With GGA-PBE, we obtain for the (0001) face of hcp Ni (space group P6$_{3}$/mmc) (6.0 Å film) (remark: doubtful: it includes the strain energy of another functional's geometry) a surface energy σ of 1.83 J/m². Experimentally, Ni (Fm-3m) has a mean surface energy of 1.94 J/m² (at melting point, in vacuum, zero creep).
With GGA-PBEsol, we obtain for V substituting for Ti in Ta3TiC4 (space group P4/mmm) (1 in 4) a ΔE$_{sub}$ of 1.32 eV.
Calculations on LiMnAs (space group P4/nmm) with RPBE yield a DOS near E$_{F}$ (about ±0.4 eV) of 0.162 states/eV per atom and a largest local spin magnetic moment μ$_{spin}$ of 3.511 μ_B. In experiments on it, the ordered moment is 3.72 μB (tetragonal, antiferromagnetic, for Mn, 1.6 K, neutron powder diffraction).
Calculations on Te substituting for I in Cu3AgI4 (space group P-43m) (12.5% Te) with GGA-PBEsol yield a calculated largest energy gap near the Fermi level of 0.927 eV and a calculated energy gap between occupied and unoccupied states of 0.000 eV.
Calculations on a neutral P interstitial in Cu3PS4 (space group Pmn21) (32-atom cell) with GGA-PBE yield a net spin magnetisation per cell of 0.993 μ_B and a largest local spin magnetic moment μ$_{spin}$ of 0.122 μ_B.
With GGA-PBE, we obtain for the Au$_{Mn}$ defect in NiAs-type MnSe (space group P6$_{3}$/mmc) (1 in 18) a ΔE$_{sub}$ of 1.61 eV.
Calculations on the (110) face of antifluorite Na$_{2}$Se (14.5 Å film) with HSE06@PBE yield a calculated band gap E$_{g}$ of 2.85 eV.
Calculations on the (110) face of ordered Sn$_{0.5}$Ge$_{0.5}$ (space group F$\bar{4}$3m) (11.0 Å film, hydrogen-capped) with DFT-LDA yield an electron affinity of 4.41 eV.
Calculations on the (11-20) surface of K5Cl4Br (space group R-3m) (4.6 Å film) with PET-OMat-S+D3(BJ) (machine-learned potential) yield a surface energy σ of 0.32 J/m².
Calculations on a free-standing 2D crystal of InTe (space group P6$_{3}$/mmc) (2 layers) with r2SCAN+rVV10 yield an E$_{vac}$ − E$_{VBM}$ of 5.33 eV.
With GGA-PBE, we obtain for the (001) face of V$_{2}$B$_{3}$ (space group Cmcm) (10.4 Å film) a work function φ of 4.74 eV.
Calculations on the Zr$_{Y}$ defect in YNbO$_{4}$ (space group P2/c) (1 in 4) with TPSS yield a net spin magnetisation per cell of 1 μ_B and a largest local spin magnetic moment μ$_{spin}$ of 0.684 μ_B.